Ba3In2O5F2 (#139); r2SCAN, harmonic; lowest zone-centre optical mode frequency calculated with r2SCAN (negative if imaginary): 51 cm^-1; r2SCAN maximum zone-center phonon frequency without the nonanalytic correction: 683 cm^-1; lowest r2SCAN phonon frequency at zone-boundary points q = G/2 (negative if imaginary): -53 cm^-1; frequency of the most unstable phonon mode from r2SCAN (negative, or 0 if all modes are stable): -53 cm^-1; r²SCAN maximum phonon frequency ω_max: 705 cm^-1
Cs2NiCl5 (#123); harmonic phonons (r2SCAN, with PBEsol+U's Born charges); lowest zone-centre optical mode frequency calculated with r2SCAN (negative if imaginary): 51 cm^-1; r2SCAN maximum zone-center phonon frequency without the nonanalytic correction: 342 cm^-1; lowest r2SCAN phonon frequency at zone-boundary points q = G/2 (negative if imaginary): 12 cm^-1; frequency of the most unstable phonon mode from r2SCAN (negative, or 0 if all modes are stable): 0 cm^-1; r²SCAN maximum phonon frequency ω_max: 352 cm^-1; r2SCAN phonon frequency averaged over all modes: 142 cm^-1
ZnO (F-43m); r2SCAN, harmonic; lowest zone-centre optical mode frequency calculated with r2SCAN (negative if imaginary): 391 cm^-1; r2SCAN maximum zone-center phonon frequency without the nonanalytic correction: 391 cm^-1; lowest r2SCAN phonon frequency at zone-boundary points q = G/2 (negative if imaginary): 86 cm^-1; frequency of the most unstable phonon mode from r2SCAN (negative, or 0 if all modes are stable): 0 cm^-1; r²SCAN maximum phonon frequency ω_max: 563 cm^-1; r2SCAN phonon frequency averaged over all modes: 319 cm^-1 [experiment: ZnO (P63mc): highest zone-centre phonon 551.7 cm⁻¹ (single crystal, 10 K, inelastic neutron scattering)]
Tl2MgCl4 (I4/mmm), element: Tl; r2SCAN, harmonic; lowest zone-centre optical mode frequency calculated with r2SCAN (negative if imaginary): 23 cm^-1; r2SCAN maximum zone-center phonon frequency without the nonanalytic correction: 300 cm^-1; lowest r2SCAN phonon frequency at zone-boundary points q = G/2 (negative if imaginary): -20 cm^-1; frequency of the most unstable phonon mode from r2SCAN (negative, or 0 if all modes are stable): -20 cm^-1; r²SCAN maximum phonon frequency ω_max: 332 cm^-1
double perovskite Sr2AlTaO6 (Fm-3m); r2SCAN, harmonic; lowest zone-centre optical mode frequency calculated with r2SCAN (negative if imaginary): 47 cm^-1; r2SCAN maximum zone-center phonon frequency without the nonanalytic correction: 868 cm^-1; lowest r2SCAN phonon frequency at zone-boundary points q = G/2 (negative if imaginary): 94 cm^-1; frequency of the most unstable phonon mode from r2SCAN (negative, or 0 if all modes are stable): 0 cm^-1; r²SCAN maximum phonon frequency ω_max: 868 cm^-1; r2SCAN phonon frequency averaged over all modes: 350 cm^-1
V2Mn3Al (#164); r2SCAN, harmonic; lowest zone-centre optical mode frequency calculated with r2SCAN (negative if imaginary): 183 cm^-1; r2SCAN maximum zone-center phonon frequency without the nonanalytic correction: 357 cm^-1; lowest r2SCAN phonon frequency at zone-boundary points q = G/2 (negative if imaginary): 103 cm^-1; frequency of the most unstable phonon mode from r2SCAN (negative, or 0 if all modes are stable): 0 cm^-1; r²SCAN maximum phonon frequency ω_max: 365 cm^-1; r2SCAN phonon frequency averaged over all modes: 225 cm^-1
ZnTi4N3 (#63); r2SCAN, harmonic; lowest zone-centre optical mode frequency calculated with r2SCAN (negative if imaginary): 89 cm^-1; r2SCAN maximum zone-center phonon frequency without the nonanalytic correction: 602 cm^-1; lowest r2SCAN phonon frequency at zone-boundary points q = G/2 (negative if imaginary): 49 cm^-1; frequency of the most unstable phonon mode from r2SCAN (negative, or 0 if all modes are stable): 0 cm^-1; r²SCAN maximum phonon frequency ω_max: 622 cm^-1; r2SCAN phonon frequency averaged over all modes: 354 cm^-1
Ca3BN3 (#123); r2SCAN, harmonic; lowest zone-centre optical mode frequency calculated with r2SCAN (negative if imaginary): 109 cm^-1; r2SCAN maximum zone-center phonon frequency without the nonanalytic correction: 1723 cm^-1; lowest r2SCAN phonon frequency at zone-boundary points q = G/2 (negative if imaginary): 25 cm^-1; frequency of the most unstable phonon mode from r2SCAN (negative, or 0 if all modes are stable): 0 cm^-1; r²SCAN maximum phonon frequency ω_max: 1774 cm^-1; r2SCAN phonon frequency averaged over all modes: 400 cm^-1
ScPtAl (#62); r2SCAN, harmonic; lowest zone-centre optical mode frequency calculated with r2SCAN (negative if imaginary): 52 cm^-1; r2SCAN maximum zone-center phonon frequency without the nonanalytic correction: 343 cm^-1; lowest r2SCAN phonon frequency at zone-boundary points q = G/2 (negative if imaginary): 30 cm^-1; frequency of the most unstable phonon mode from r2SCAN (negative, or 0 if all modes are stable): 0 cm^-1; r²SCAN maximum phonon frequency ω_max: 343 cm^-1; r2SCAN phonon frequency averaged over all modes: 191 cm^-1
LaTiN2 (#59); r2SCAN, harmonic; lowest zone-centre optical mode frequency calculated with r2SCAN (negative if imaginary): 93 cm^-1; r2SCAN maximum zone-center phonon frequency without the nonanalytic correction: 622 cm^-1; lowest r2SCAN phonon frequency at zone-boundary points q = G/2 (negative if imaginary): 55 cm^-1; frequency of the most unstable phonon mode from r2SCAN (negative, or 0 if all modes are stable): 0 cm^-1; r²SCAN maximum phonon frequency ω_max: 677 cm^-1; r2SCAN phonon frequency averaged over all modes: 314 cm^-1
Ni3RhSi4 (#6); r2SCAN, harmonic; lowest zone-centre optical mode frequency calculated with r2SCAN (negative if imaginary): 145 cm^-1; r2SCAN maximum zone-center phonon frequency without the nonanalytic correction: 435 cm^-1; lowest r2SCAN phonon frequency at zone-boundary points q = G/2 (negative if imaginary): 17 cm^-1; frequency of the most unstable phonon mode from r2SCAN (negative, or 0 if all modes are stable): 0 cm^-1; r²SCAN maximum phonon frequency ω_max: 435 cm^-1; r2SCAN phonon frequency averaged over all modes: 254 cm^-1
ScMgGa2 (#123); r2SCAN, harmonic; lowest zone-centre optical mode frequency calculated with r2SCAN (negative if imaginary): 125 cm^-1; r2SCAN maximum zone-center phonon frequency without the nonanalytic correction: 248 cm^-1; lowest r2SCAN phonon frequency at zone-boundary points q = G/2 (negative if imaginary): 49 cm^-1; frequency of the most unstable phonon mode from r2SCAN (negative, or 0 if all modes are stable): 0 cm^-1; r²SCAN maximum phonon frequency ω_max: 282 cm^-1; r2SCAN phonon frequency averaged over all modes: 160 cm^-1